1. K2SnMg2Te4 (space group C2/m), on the lattice of Tl2SnMg2Te4: HSE06 calculated direct band gap 1.673 eV
2. Y2HfP3 (space group P-3m1): r²SCAN ρλ product along [001] 41.12 10⁻¹⁶ Ω m²
3. tetradymite (Bi2STe2), +2.4% [11-20]/[0001] shear strain: rVV10 (remark: without LO-TO splitting) top zone-centre optical mode 184 cm⁻¹
4. GeS2 (germanium disulfide) (space group P42/mnm): r²SCAN a 5.938 angstrom, c lattice constant 3.432 angstrom, ρ 3.753 g/cc, average nearest-neighbor distance 2.325 angstrom, average distance from Ge to its 6 nearest neighbors 2.427 angstrom; vs measured: GeS2 (β (low-temperature form)): density = 2.99 g/cm³
5. AlPt (space group P4/mmm): r²SCAN ρ 12.79 g/cc, average nearest-neighbor distance 2.656 angstrom, a 3.051 angstrom, c lattice constant 3.098 angstrom, mean distance d_avg of the 12 nearest atoms from the Al site 2.787 angstrom; vs measured: AlPt (P213): density = 12.8 g/cm³ (X-ray)
6. HfP2Ru2 (space group I4/mmm): HSE06 (remark: doubtful: it includes the strain energy of another functional's geometry) heat of formation -1.00 eV per atom
7. CdN2Si (space group R-3m): r²SCAN softest optical mode frequency at q = 0 (negative if unstable) 129.2 cm⁻¹
8. GaH5K2 (space group P4/mmm): LDA (remark: doubtful: the gap is so narrow that the bands may be crossed or inverted) calculated direct band gap 0.867 eV
9. BeCd4S4Se (space group R3m): HSE06 calculated electronic band gap 1.91 eV
10. Li2S3ScSeY (space group Pm): r²SCAN static dielectric constant 20.0
11. AlBGaP3 (space group P3m1), under biaxial strain of +0.75% in the (0001) plane: r²SCAN ε_zz (z normal to the (0001) plane) -0.291 %
12. rhombohedral lanthanum aluminate, biaxially strained by +2.4% in the (10-10) plane, cell otherwise fixed: B3LYP calculated electronic band gap 5.78 eV; vs measured: unstrained LaAlO3 (rhombohedral perovskite, R-3c): band gap = 5.5 eV (single crystal, 300 K, VUV optical absorption)
13. wurtzite CdS (space group P63mc), +2% uniaxial strain along [11-20], other dimensions held: HSE06 calculated direct band gap 1.924 eV; vs measured: unstrained CdS (wurtzite, P63mc): band gap = 2.5 eV (bulk)
14. wolframite-type ScTaO4 (space group P2/c), -2% uniaxial strain along [010]: GW (G₀W₀@HSE06) calculated electronic band gap 6.48 eV
15. BaCaGa (space group P4/nmm): vdW-DF3-opt2 heat of formation -0.35 eV per atom
16. AlBiO3 (space group Cm): AFQMC cohesive energy per atom 5.194 eV per atom
17. CoGaNi2 (space group P4/mmm): HSEsol magnetic moment per atom 0.69 μ_B/atom
18. Nb3Se2Te4 (space group P3m1), at a pressure of 4 GPa: HSE06 density of states within about 0.2 eV of the Fermi energy 0.769 states/eV per atom
19. K3S4Ta (space group I-43m): DD-RSH-CAM calculated electronic band gap 4.64 eV
20. CdCsNaS2 (space group I-4m2): HSE06 calculated electronic band gap 2.72 eV
21. Nb6TiZr2 (space group Fmmm), at a pressure of 6 GPa: r²SCAN a 4.672 angstrom, lattice constant b 9.974 angstrom, c lattice constant 14.10 angstrom, ρ 7.965 g/cc, average nearest-neighbor distance 2.786 angstrom, shortest Ti nearest-neighbour distance 2.913 angstrom
22. BaGaGeZn2 (space group I-4m2), lattice fixed to that of BaAu2GaGe: r²SCAN calculated electronic band gap 0.00 eV
23. HfMoNb2 (space group Immm): r²SCAN calculated electronic band gap 0.00 eV
24. C2CuN2S2 (space group P-1): vdW-DF-C09 (remark: doubtful: the cells may be in different spin or electronic states, so their differences needn't come from the stated change) largest local spin magnetic moment μ_spin 0.000 μ_B; vs measured: ordered moment = 0.3 μB (for Cu, at 1.4 K, by neutron diffraction, on a powder)